Calculated properties

Q: What does r2SCAN give for FeIr4Ni2Pd (Pm)?
A: The volume is 13.4 Å³ per atom.

Q: What does PBEsol give for CdCu2SrSb2 (P-3m1)?
A: The volume is 22.0 Å³ per atom.

Task: estimate the HSE06+D3 result for C6H4BBrO2 (C2/c) (-1.5% equibiaxial strain in (001)).
Answer: volume 11.9 Å³ per atom
Experiment gives unstrained C6H4BBrO2 (C2/c) a volume of 12.09 Å³/atom (120 K, diffraction).

Task: estimate the PBEsol result for CuNd2O4 (I4/mmm).
Answer: volume 12.7 Å³ per atom
As measured, it has a volume of 13.57 Å³/atom (293 K, diffraction).

Task: estimate the r2SCAN result for BiZrSr2O6 (P2_1/c).
Answer: volume 14.8 Å³ per atom

Task: estimate the rev-vdW-DF2 result for ordered VSe0.25Te1.75 (P3m1).
Answer: volume 24.5 Å³ per atom

Task: estimate the PET-OMat-S (machine-learned potential) result for Cd3Pt (I4/mmm).
Answer: volume 19.2 Å³ per atom

Task: estimate the PET-MAD-S 1.6+D3(BJ) (machine-learned potential) result for C52H46O4 (P-1) (pressure: 3 GPa).
Answer: volume 7.9 Å³ per atom
Experiment gives C52H46O4 (P-1) at ambient pressure a volume of 9.51 Å³/atom (100 K, diffraction).

Task: estimate the revTPSS result for CdGeN2 (R-3m).
Answer: volume 16.3 Å³ per atom

Q: What does SOGGA give for LaHg5Sr4 (P4/mmm)?
A: The volume is 29.5 Å³ per atom.

Task: estimate the MACE-MPA-0+D3(BJ) (machine-learned potential) result for La2Si2O7 (C2/m) (pressure: 10 GPa).
Answer: volume 13.2 Å³ per atom
Measurements on La2Si2O7 (P-1) at ambient pressure find a volume of 13.17 Å³/atom (diffraction).

Task: estimate the SCAN+rVV10 result for Hg2MgTe3 (P-3m1).
Answer: volume 27.0 Å³ per atom

Q: What does HSE06 give for Ba2Mg2Sb3 (C2/m)?
A: The volume is 34.3 Å³ per atom.

Task: estimate the PBEsol result for CuTmGe (P6_3mc) (+1.2% [11-20] uniaxial strain).
Answer: volume 18.3 Å³ per atom

Task: estimate the r2SCAN+D3(BJ) result for C18H4I4N4S4 (P-1).
Answer: volume 16.0 Å³ per atom

Q: What does PET-OMat-S (machine-learned potential) give for AuNaO2 (Cmcm) (+2% [010] uniaxial strain)?
A: The volume is 16.1 Å³ per atom.

Q: What does HSEsol give for TiNi2Al (Fm-3m)?
A: The volume is 12.2 Å³ per atom.

Task: estimate the MACE-MPA-0 (machine-learned potential) result for HgSnPb3Te5 (R3m).
Answer: volume 33.5 Å³ per atom

Task: estimate the SCAN result for Sr2PdAg (P4/mmm).
Answer: volume 27.1 Å³ per atom

Task: estimate the HSE06 result for LiBGeS4 (I-4).
Answer: volume 19.0 Å³ per atom

Q: What does PET-OMat-S (machine-learned potential) give for V5IrSi2 (P-4m2)?
A: The volume is 13.0 Å³ per atom.

Q: What does LDA give for CuSrSeF (P4/nmm)?
A: The volume is 16.9 Å³ per atom.
When it is measured, the volume is 18.25 Å³/atom (diffraction).

Task: estimate the SevenNet-0 (machine-learned potential) result for Cu4PbSrO6 (C2/m) (-3% [100] uniaxial strain).
Answer: volume 13.7 Å³ per atom

Q: What does BEEF-vdW give for Au4Pd (Immm)?
A: The volume is 18.0 Å³ per atom.